Calculated properties

hexagonal vanadium diboride; r²SCAN+rVV10; formation energy per atom: -0.79 eV atom⁻¹; vs expt.: formation enthalpy = -203.7 kJ/mol, or -0.7037 eV/atom (298 K, phase equilibria)
InGa2Se4 [P-3m1]; r²SCAN+rVV10; formation energy per atom: -0.66 eV atom⁻¹
cubic LiYFeH6 [#216]; r2SCAN; formation energy per atom: -0.54 eV atom⁻¹
L12 PdCu3; r2SCAN; formation energy per atom: -0.10 eV atom⁻¹
hexagonal ordered NaTa0.5Nb0.5O2 [#187]; HSE06; formation energy per atom: -2.29 eV atom⁻¹
tetragonal MgNiO2 [#131]; r²SCAN+U; formation energy per atom: -2.16 eV atom⁻¹
orthorhombic InGe3As3Se [#22]; HSE06; formation energy per atom: -0.10 eV atom⁻¹
trigonal KCu3Se2 [#164]; r²SCAN+rVV10; formation energy per atom: -0.46 eV atom⁻¹
cubic ScCu2Al [#225]; PBEsol; formation energy per atom: -0.43 eV atom⁻¹
orthorhombic Li2GeSe3 [#36]; r²SCAN+rVV10; formation energy per atom: -0.87 eV atom⁻¹
hexagonal FeWN2 [#194]; r2SCAN; formation energy per atom: -0.33 eV atom⁻¹
trigonal ScAsS [#156]; r2SCAN; formation energy per atom: -1.47 eV atom⁻¹
monoclinic MoReSi2 [#4]; r2SCAN; formation energy per atom: -0.31 eV atom⁻¹
orthorhombic Ni5GeO4(BO3)2 [#62]; r²SCAN+U; formation energy per atom: -1.80 eV atom⁻¹
triclinic K2Cu3(SeO3)4 [#2]; r²SCAN+U; formation energy per atom: -1.12 eV atom⁻¹
monoclinic Ge2OF5 [#5]; r²SCAN+rVV10; formation energy per atom: -2.19 eV atom⁻¹